Computed values

| formula | space group | case | theory | remark | result | experiment |
|---|---|---|---|---|---|---|
| Al3P2As | I-4m2, no. 119 | - | WC | - | volume 21.3 Å³/atom | - |
| Pt3TeSSe4 | P3m1, no. 156 | +1% biaxial strain in the (0001) plane | HSEsol | - | theoretical band gap 0.00 eV | - |
| ordered Mg0.5Hg0.5Se | I-42d, no. 122 | - | DD-r2SCANH | - | theoretical band gap 2.00 eV | - |
| GaAl5P6 (gallium aluminum phosphide) | P-4m2, no. 115 | at 1 GPa | DFT (PBEsol) | without LO-TO splitting | highest zone-center phonon 484 cm-1 | - |
| Nb-Ga compound NbGa | P21/m, no. 11 | - | HSE06 hybrid DFT | - | theoretical band gap 0.00 eV | - |
| Sc4N2SbTe | P-6m2, no. 187 | - | SevenNet-0 (machine-learned potential) | - | lowest optical phonon at the zone centre (negative if imaginary) 64.62 cm⁻¹ | - |
| K2GeH6 | Fm-3m, no. 225 | on the lattice of K2SiH6 | MACE-MPA-0 (machine-learned potential) | without LO-TO splitting | highest zone-center phonon 1568 cm-1 | - |
| SrCu2Te2 (strontium copper telluride) | P-3m1, no. 164 | - | r2SCAN meta-GGA | - | hole mass (harmonic mean over directions) 0.246 m_e | - |
| ordered Mg0.5Cd0.5Cu | I4/mmm, no. 139 | on the lattice of MgAgCu2 | r2SCAN meta-GGA | - | density of states within about 0.2 eV of the Fermi level 0.280 states/eV per atom; mean Fermi velocity 11.10 10⁵ m/s; Drude plasma energy (mean over directions) 8.284 eV; Drude plasma energy (in the basal plane) 8.285 eV; Drude plasma energy (along c) 8.283 eV; resistivity times mean free path, ρλ (mean over directions) 8.661 10⁻¹⁶ Ω m² | - |
| TiHf2B6 (titanium hafnium boride) | P6/mmm, no. 191 | - | DFT (PBEsol) | - | elastic constant C33 461.5 GPa; elastic constant C44 272.0 GPa; Poisson's ratio (Hill average) 0.129; longitudinal speed of sound in a polycrystal 8.050 km/s; transverse speed of sound in a polycrystal 5.253 km/s; elastic Debye temperature 814.5 K | - |
| Sn2As2STe4 | P-3m1, no. 164 | on the lattice of Sn2Sb2STe4 | LAK | - | theoretical smallest direct gap 0.566 eV | - |
| Ti-Mn-Pt compound TiMnPt2 | I4/mmm, no. 139 | - | r2SCAN+rVV10 | - | density of states within about 0.4 eV of the Fermi level 0.648 states/eV per atom; spin polarisation near the Fermi level -41.99 %; largest spin moment on one atom 3.947 μB | - |
| Mg2CaBN3 | P63/mmc, no. 194 | -0.5% biaxial strain in the (0001) plane | HSE06 hybrid DFT | - | lowest optical phonon at the zone centre (negative if imaginary) 48.76 cm⁻¹ | - |
| Na2SrSiO4 | I-42m, no. 121 | - | HISS | - | theoretical band gap 6.67 eV | - |
| Co2Al2Si (cobalt aluminum silicide) | P-3m1, no. 164 | +1% uniaxial strain along [0001] | HISS | - | density of states within about 0.2 eV of the Fermi level 0.384 states/eV per atom; energy relative to the unstrained cell 0.880 meV/atom; uniaxial stress, positive in tension 2.581 GPa | - |
| Rh-Pt compound Rh5Pt | P4/mmm, no. 123 | - | SevenNet-l3i5 (machine-learned potential) | - | volume 14.4 Å³/atom | - |
| ZrO2 (zirconium oxide) | C2/m, no. 12 | on the lattice of SnO2 | HSE06 hybrid DFT | - | theoretical smallest direct gap 6.107 eV | unstrained ZrO2 (monoclinic, P21/c): smallest direct gap 5.3 eV (electron energy loss spectroscopy) |
| HfO2 (hafnium oxide) | P42/nmc, no. 137 | -3.6% biaxial strain in the (001) plane | r2SCAN meta-GGA | - | volume 10.4 Å³/atom | unstrained HfO2 (P21/c): volume 11.53 Å³/atom (diffraction) |
| Na4Au2PSb | Amm2 | - | PBEsol+D3(BJ)-ATM+SOC | - | formation energy -0.42 eV/atom | - |
| W-Ag compound W4Ag | I4/m, no. 87 | - | DFT (PBEsol) | - | shear modulus (Hill average) 83.72 GPa; Young's modulus (Hill average) 227.6 GPa; elastic constant C11 382.6 GPa; elastic constant C12 172.7 GPa; elastic constant C13 234.6 GPa; elastic constant C33 383.6 GPa | - |
| Pb2ZnSe3 (lead zinc selenide) | Cc, no. 9 | - | DFT-LDA | doubtful: it includes the strain energy of another functional's geometry | formation energy -0.38 eV/atom | - |
| α-Sr2VO4 | - | - | PBEsol+DMFT | - | largest lasting moment of a d shell in the paramagnet 0.677 μB; largest instantaneous moment of a d shell 1.575 μB; mass enhancement of the quasiparticles 2.097 | - |
| B2NP | Pmc21, no. 26 | +2.4% biaxial strain in the (001) plane | PET-OMat-S (machine-learned potential) | - | energy relative to the unstrained cell 17.17 meV/atom; mean in-plane stress, positive in tension 12.46 GPa | - |
| KLiTe (potassium lithium telluride) | Pnma, no. 62 | - | DFT (PBEsol) | - | formation energy -1.05 eV/atom | - |